revTPSS gives Sc2Fe17C3 (R-3m) a calculated energy band gap of 0.0 eV. DFT (LDA) gives rhombohedral LiAu<sub>2</sub>PbSn<sub>2</sub> (R3m) a density of states within about 0.2 eV of the Fermi energy of 0.472 states/eV per atom. DFT (PBEsol) gives AuCu3-type YPt<sub>3</sub> a cell volume per atom of 17 Å^3/atom. Experimentally, it has a volume of 16.93 Å³/atom (diffraction). PBE+D3(BJ) gives rhombohedral LiInPI (R3m) (under 1 GPa) a calculated energy band gap of 0.6 eV. DFT (LDA) gives rutile titanium dioxide (biaxially strained by -1% in the (001) plane) an energy relative to the unstrained structure of 2.504 meV/atom and a direction-averaged in-plane stress σ<sub>ip</sub> (positive for tension) of -4.026 GPa. DFT (PBEsol) gives hexagonal TaSTe (P-6m2) (with the lattice vectors of ReSTe) a density of states within about 0.2 eV of the Fermi energy of 0.916 states/eV per atom. DFT (PBEsol) gives trigonal Co<sub>3</sub>Ni<sub>4</sub>Cu<sub>3</sub> (P3m1) (biaxially strained by +1% in the (0001) plane) a density of states within about 0.2 eV of the Fermi energy of 0.940 states/eV per atom, a degree of spin polarisation around E<sub>F</sub> of -56.22 %, a maximum atom-resolved spin moment of 1.771 μ_B, an energy relative to the unstrained structure of 2.801 meV/atom and a direction-averaged in-plane stress σ<sub>ip</sub> (positive for tension) of 4.151 GPa. DFT (r2SCAN) predicts that wurtzite AlN (P63mc) has a second-order elastic constant C<sub>33</sub> of 384.7 GPa, a second-order elastic constant C<sub>44</sub> of 123.3 GPa, a Voigt-Reuss-Hill Poisson ratio ν<sub>VRH</sub> of 0.239, an empirically estimated Vickers hardness of 20.06 GPa, a longitudinal acoustic velocity (polycrystalline average) of 10.89 km/s and a S-wave velocity of the polycrystalline material of 6.373 km/s. In the lab, AlN (P63mc) shows a C33 of 390 GPa, a C44 of 123 GPa (hexagonal, single crystal, extracted by fitting measured SAW data, surface acoustic wave velocities), a Poisson's ratio of 0.25 (hexagonal, ceramic), a Vickers hardness of 1230 kgf/mm² (wurtzite), a longitudinal speed of sound of 10.4 km/s and a transverse speed of sound of 6280 m/s (ceramic). GW (G0W0@PBE) predicts that trigonal lithium niobate (biaxially strained by -1.5% in the (10-10) plane) has a calculated energy band gap of 5.0 eV. Experimentally, unstrained LiNbO3 (R3c) has an optical gap of 3.81 eV (powder, direct allowed Tauc fit, UV-Visible Tauc plot). rev-vdW-DF2 predicts that CdI2-type germanium diselenide (with the lattice vectors of SnSe<sub>2</sub>) has an avg. Fermi velocity v<sub>F</sub> of 3.163 10⁵ m/s. DFT (PBE) predicts that tetragonal AuAg<sub>9</sub>InSn (P4mm) has a density of states within about 0.4 eV of the Fermi energy of 0.295 states/eV per atom. DFT (PBE) predicts that orthorhombic ZrRuCo<sub>5</sub>Ge<sub>6</sub> (Cmm2) (biaxially strained by -3% in the (010) plane) has a density of states within about 0.4 eV of the Fermi energy of 0.693 states/eV per atom. DFT (r2SCAN) gives alpha-Sr2VO4 (I4/mmm) (-0.75% biaxial strain in the (110) plane) a cell volume per atom of 13 Å^3/atom. As measured, unstrained Sr2VO4 (I4/mmm) has a volume of 13.22 Å³/atom (diffraction). DFT (PBEsol) gives tetragonal lanthanum aluminate (I4/mcm) a low-frequency dielectric constant of 27. In the lab, LaAlO3 (R-3c) shows a static permittivity of 24 (single crystal, 300 K, at 10 GHz). DFT (PBE) gives monoclinic HfNb<sub>3</sub>N<sub>4</sub> (C2/m) a cell volume per atom of 11 Å^3/atom. PET-OMat-S (machine-learned potential) predicts that rhombohedral Co<sub>3</sub>Ge<sub>2</sub>S<sub>2</sub> (R-3m) (under uniaxial strain of +1.2% in the [0001] direction) has an energy relative to the unstrained structure of 1.063 meV/atom and a uniaxial stress σ (positive in tension) of 2.007 GPa. HSE06@PBE predicts that Ag3Br2I (I4/mmm) has a calculated energy band gap of 1.6 eV. WC gives cubic YAl<sub>3</sub>N<sub>4</sub> (P-43m) a hole conductivity effective mass (directional harmonic mean) of 1.423 mₑ. MACE-MPA-0 (machine-learned potential) gives trigonal MgCd<sub>2</sub>O<sub>3</sub> (P-3m1) (+2% biaxial strain in (0001), no Poisson relaxation) an energy relative to the unstrained structure of 8.576 meV/atom and a direction-averaged in-plane stress σ<sub>ip</sub> (positive for tension) of 5.378 GPa. DFT (PBE) gives RhCo3 (Pmm2) (+1.5% uniaxial strain along [001]) a longest Co bond length in the first coordination shell of 2.674 Å and a mean transverse strain ε<sub>trans</sub> of -0.426 %. DFT (LDA) predicts that tetragonal ZnSnO<sub>2</sub> (P4mm) has an enthalpy of formation of -1.3 eV per atom. LAK gives cubic ScAgO<sub>3</sub> (Pm-3m) (with the lattice vectors of LaAgO<sub>3</sub>) (remark: doubtful) a density of states within about 0.2 eV of the Fermi energy of 0.288 states/eV per atom. BLYP predicts that zinc-blende CdS (F-43m) has a calculated energy band gap of 0.9 eV. In experiments on it, the band gap is 2.42 eV (sphalerite, 298 K). DFT (r2SCAN) gives trigonal LaLuAl<sub>2</sub>O<sub>6</sub> (P-3m1) a conduction-band effective mass of 0.40 mₑ. PET-OMat-S (machine-learned potential) gives trigonal SbGaAlP<sub>3</sub> (P3m1) an enthalpy of formation of -0.2 eV per atom. hybrid DFT (HSE06) predicts that tetragonal CuSn<sub>2</sub>SbBr<sub>8</sub> (P4mm) (with the lattice vectors of CuSn<sub>2</sub>SbCl<sub>8</sub>) has a calculated energy band gap of 1.1 eV. LAK gives monoclinic Hf<sub>2</sub>TiTaO<sub>8</sub> (P2/m) a density of states within about 0.4 eV of the Fermi energy of 0.257 states/eV per atom, a degree of spin polarisation around E<sub>F</sub> of 65.76 % and a maximum atom-resolved spin moment of 0.522 μ_B. DFT (PBE) predicts that rhombohedral PtAuIn<sub>2</sub>Ge<sub>2</sub> (R-3m) (under uniaxial strain of +1.6% in the [11-20] direction) has a calculated energy band gap of 0.0 eV. r²SCAN+rVV10 predicts that orthorhombic CaBi<sub>2</sub> (Cmcm) has a density of states within about 0.2 eV of the Fermi energy of 0.367 states/eV per atom. r²SCAN+D4 gives Au3Cu (Pm-3m) (remark: doubtful) a density of states within about 0.2 eV of the Fermi energy of 0.317 states/eV per atom. PET-OMAD-S+D3(BJ) (machine-learned potential) predicts that hexagonal HgZnS<sub>2</sub> (P6<sub>3</sub>mc) (under uniaxial strain of +2.25% in the [1-100] direction) has an energy relative to the unstrained structure of 1.936 meV/atom and a uniaxial stress σ (positive in tension) of 1.298 GPa. DFT (PBEsol) predicts that cubic perovskite rubidium niobate (with the lattice vectors of KNbO<sub>3</sub>) has a mean distance to the closest neighbouring atom of 2.158 Å and a ⟨d<sub>NN</sub>⟩ (Rb site, 12-fold coordination) of 2.819 Å.